At the r2SCAN level, a neutral As vacancy (site 2 of 2) in Al5P3As2 (space group Cm) (30-atom cell) (remark: doubtful) shows a M_tot per cell of 0.333 μB and a largest on-site spin moment of 0.035 μB.

According to PBEsol, a Ga-for-Be substitution (site 1 of 3) in HgBe₃S₄ (space group Cm) (with 8.33% gallium) has a calculated maximum gap around the Fermi energy of 1.207 eV and a calculated energy gap between occupied and unoccupied states of 0.000 eV.

When BN (P-6m2) is measured, the optical gap is 5.83 eV (film, 1 layer, UV-vis absorption). According to PBE0@PBE, a two-dimensional crystal of BN (space group P6̄m2) (1L) has a calculated E_g of 6.31 eV.

At the PET-OMAD-S+D3(BJ) (machine-learned potential) level, a sheet of orthorhombic Bi2Se3 (space group Pnma) (2 layers) shows a cleavage energy of 0.96 J m⁻².